Simulation summary

Ca3WO6 (R-3), at 4 GPa by DFT-PBEsol => static dielectric constant 13 [observed: Ca3WO6 (P21/c) at ambient pressure: static permittivity = 15.3 (polycrystal, microwave dielectric measurement)]
rutile-type zirconia, +1.2% isotropic strain within the (100) plane by DFT-PBE => static dielectric constant 46 [observed: ZrO2 (phase not stated): static permittivity = 25 (gate dielectric)]
GaN (gallium nitride) by DFT-PBE => static dielectric constant 11 [observed: static permittivity = 9 (300 K)]
rock-salt barium selenide by AM05 => static dielectric constant 14 [observed: static permittivity = 10.7]